First-principles data

Compound  Symmetry  Case  experiment  Theory  Remark  Result
NbOBrI  C2  isolated sheet, N = 2 layers  -  r²SCAN+rVV10  -  electron affinity (EA) 4.50 eV
BiSbSTe2  Cm  -  -  r2SCAN meta-GGA  -  orientationally averaged effective hole mass (harmonic average) 0.478 m_e
HfZrTaNb2N5  Imm2  -  -  r2SCAN meta-GGA  -  avg. distance from Hf to its 6 NNs 2.203 Å
PbSb2Te4  -  sheet  -  DFT (PBE)  -  electron band mass 0.10 m_e
W5Au3  Im-3m  -  -  EAM (force field)  doubtful: the cell is unstable against strain in DFT  B0 291 GPa
(11-20)-oriented AgBiS2 surface  R-3m  film 8.0 angstroms in thickness  -  r²SCAN+rVV10  doubtful: it includes the strain energy of another functional's geometry  surface energy γ 0.68 J/m2
WReS4  C2/m  isolated sheet, 1-layer  -  r²SCAN+D3(BJ)  -  enthalpy of formation -0.60 eV/atom
InGa3O6  Cm  N substituting for O (site 6 of 6), 1 in 18  -  r2SCAN meta-GGA  -  total magnetic moment per cell 1 μ_B; highest spin magnetic moment among all atomic sites 0.657 μ_B
(010)-oriented SnSi2Ge3 surface  Imm2  6.1 Å thick hydrogen-passivated film  -  DFT (PBEsol)  -  electron affinity (EA) 3.36 eV
TaSiC2  P3m1  neutral point defect Va_Si (site 1 of 2), +1.5% biaxial strain in the (0001) plane of the ordered structure, 32-atom supercell  -  DFT (PBE)  -  average outward displacement of the defect's nearest neighbors 0.224 Å; maximum change in position of a host atom 0.269 Å
(110)-oriented fcc Ru surface  -  film 6.7 angstroms in thickness  Ru (P63/mmc): work function 4.52 eV (mean of literature values, surface cleanliness less certain)  DFT (PBE)  -  work function Φ 4.38 eV
ordered GaIn0.5Al0.5O3  Cm  -  -  MACE-MPA-0 (machine-learned potential)  -  Debye temperature ΘD from the average sound velocity 506.6 K
In2PSb  R3m  (11-20) surface, 6.6 Å film  -  PBE+D3(BJ)  -  electron affinity (EA) 4.53 eV
Ti2NbVO8  P1  Zr substituting for Ti (site 2 of 2), 1 in 6  -  r2SCAN meta-GGA  -  highest spin magnetic moment among all atomic sites 1.296 μ_B
GaPO4  I-4  (100) surface, 9.9 Å film  bulk GaPO4 (P3121): band gap 7.1 eV  HSE06@PBE  -  computed bandgap 5.14 eV
A-type Lu2O3  P-3m1  -  Lu2O3 (C-type cubic (bixbyite), Ia-3): formation enthalpy -1880 kJ/mol (298 K)  DFT (PBEsol)  -  enthalpy of formation -3.53 eV/atom
Ga2AsSb  P3m1  -  -  r2SCAN meta-GGA  -  enthalpy of formation -0.29 eV/atom
(100)-oriented C54 TiGe2 surface  -  film 7.6 angstroms in thickness  -  DFT (PBEsol)  doubtful: it includes the strain energy of another functional's geometry  surface energy γ 1.76 J/m2
ordered Ba0.5Sr0.5ZrO3  Fm-3m  -  -  RPBE  doubtful  orientationally averaged effective hole mass (harmonic average) 1.325 m_e
(10-10)-oriented BiPd surface  P6_3/mmc  film 11.1 angstroms in thickness  -  DFT (PBEsol)  -  average nearest-neighbor distance 2.789 Å; separation of the film's two opposite outermost atomic planes 9.490 Å; minimum nearest-neighbour distance 2.777 Å
(100)-oriented In2AlN3 surface  Cmc2_1  film 5.1 angstroms in thickness  -  DFT (PBE)  -  surface energy γ 1.50 J/m2
ZrSiN2O  Cc  -  -  r2SCAN meta-GGA  -  computed bandgap 3.76 eV
Nb2CN  R-3m  (11-20) surface, 4.7 Å film  -  PET-OMAD-S (machine-learned potential)  -  surface energy γ 2.94 J/m2
CrNiTe2  Imm2  (010) surface, 11.4 Å film  -  DFT (PBE)  -  net spin moment 0.82 Bohr magnetons per atom